Task: estimate the LDA result for Sr$_{2}$ZnN$_{2}$ (I4/mmm) (+2% biaxial strain in the (100) plane).
Answer: atomic volume 18.4 Å³/atom
In experiments on unstrained Sr2ZnN2 (I4/mmm), the volume is 19.24 Å³/atom (diffraction).

Task: estimate the rigid-ion Morse (force field) result for MgNi$_{3}$O$_{4}$ (R$\bar{3}$m).
Answer: atomic volume 9.3 Å³/atom

Q: What does PBEsol give for TaVSe5 (I4mm) (at 1 GPa)?
A: The change in cell volume is -2.156 %.

Task: estimate the LAK result for GaAl4P5 (Imm2) (+1% uniaxial strain along [010], other dimensions held) (remark: doubtful).
Answer: conduction-band effective mass 0.37 m₀

Q: What does r2SCAN give for RbZnScN$_{2}$ (P$\bar{4}$m2) (remark: doubtful)?
A: The harmonic mean of the directional hole effective masses is 1.554 m₀.

Q: What does LDA give for MoWS$_{2}$Se$_{2}$ (P$\bar{6}$m2)?
A: The harmonic mean of the directional hole effective masses is 0.763 m₀.

Q: What does PBE give for Y$_{4}$Pd$_{4}$InBi (P4/m)?
A: The E$_{f}$ is -0.88 eV atom⁻¹.

Q: What does r2SCAN give for anti-CdCl2-type caesium oxide (-0.75% biaxial strain in the (0001) plane)?
A: The harmonic mean of the directional hole effective masses is 2.403 m₀.

Q: What does PBE+D3(BJ) give for rhombohedral bismuth(III) selenide (R$\bar{3}$m) (+3% biaxial strain in the (0001) plane)?
A: The atomic volume is 28.9 Å³/atom.
Measurements on unstrained Bi2Se3 (R-3m) find a volume of 28.38 Å³/atom (diffraction).

Q: What does PET-OMAD-S (machine-learned potential) give for ordered CsCl$_{0.5}$Br$_{0.5}$ (P4mm)?
A: The frequency of the lowest Γ-point optical mode (negative values denote imaginary frequencies) is 15.95 cm⁻¹.

Q: What does PET-OMat-S (machine-learned potential) give for SnPbSi6 (R3m) (remark: without LO-TO splitting)?
A: The highest Γ-point phonon frequency is 436 cm⁻¹.

Q: What does PBE give for Rb$_{3}$K$_{3}$Au$_{2}$O$_{2}$ (P$\bar{4}$m2) (remark: without LO-TO splitting)?
A: The highest Γ-point phonon frequency is 274 cm⁻¹.